First-principles data

Q: What does LDA give for TiSnO4 (No. 65) (superlattice period 1 + 1)?
A: The Voigt–Reuss–Hill shear modulus is 103.3 GPa, the isotropic Young's modulus in the Voigt–Reuss–Hill (VRH) scheme is 268.3 GPa, the ν_VRH is 0.298, the polycrystalline P-wave velocity is 7.835 km/s, the shear sound speed (polycrystalline) is 4.204 km/s and the ΘD (elastic) is 630.1 K.

Q: What does r²SCAN give for InAlSbAs (No. 156) (superlattice period 1 + 1)?
A: The ρ is 4.887 g/cc, the average nearest-neighbor distance ⟨dNN⟩ is 2.619 Å, the cell parameter a is 4.304 Å, the c lattice constant is 7.170 Å, the mean bond length at the As site for 4-fold coordination is 2.596 Å and the mean bond length at the Sb site for 4-fold coordination is 2.725 Å.

Task: estimate the r2SCAN+rVV10 result for an atomically thin sheet of BP (boron phosphide) (2L, θ = 180°, B-over-hollow registry).
Answer: cell parameter a 3.198 Å, average nearest-neighbor distance ⟨dNN⟩ 1.846 Å, separation of the outermost nuclei along the surface normal 3.959 Å and center-to-center interlayer distance 3.959 Å

Task: estimate the PBE result for Hg2TeSe (No. 156) (superlattice period 3 + 3).
Answer: volume 34 Å^3/atom

Q: What does WC give for Ba2AsPBr2 (No. 7) (superlattice period 4 + 4) (remark: doubtful: it includes the strain energy of another functional's geometry)?
A: The ΔHf is -1.1 eV atom⁻¹.

Q: What does GFN1-xTB (tight binding) give for SiGe (Pmma) (2 + 2 superlattice)?
A: The volume is 23 Å^3/atom.

Task: estimate the PET-OMat-S+D3(BJ) (machine-learned potential) result for A-type Y2O3 (P-3m1).
Answer: volume 13 Å^3/atom
As measured, Y2O3 (Ia-3) has a volume of 14.89 Å³/atom (diffraction).

Q: What does PET-OMat-S (machine-learned potential) give for TaWN (R3m) (1 + 1 superlattice)?
A: The volume is 13 Å^3/atom.

Task: estimate the PET-OMat-S (machine-learned potential) result for NiCuAl (No. 156).
Answer: volume 12 Å^3/atom

Q: What does MS2 give for AlInGaP2As (No. 25) (superlattice period 1 + 1) (remark: doubtful)?
A: The me* is 0.36 mₑ.

Task: estimate the PBE result for Li2Cu2TiS4 (Cm) (2 + 2 superlattice).
Answer: volume 19 Å^3/atom

Q: What does LDA give for an atomically thin sheet of ZrSSe (two monolayers stacked with a 180° twist, sulfur above sulfur)?
A: The electron affinity is 5.5 eV.

Task: estimate the PBEsol result for hexagonal InGaO3.
Answer: ΔHf -1.8 eV atom⁻¹

Task: estimate the MS2 result for Li4Hf2TaV (No. 25) (superlattice period 1 + 1).
Answer: density of states N(E) averaged over approximately EF ± 0.4 eV 0.766 states/eV per atom

Q: What does PBE give for Pb4GeCSn2 (P3m1) (1 + 1 superlattice)?
A: The density of states N(E) averaged over approximately EF ± 0.4 eV is 0.540 states/eV per atom.

Task: estimate the PBEsol result for SbAlNAs (No. 156).
Answer: ΔHf 0.0 eV atom⁻¹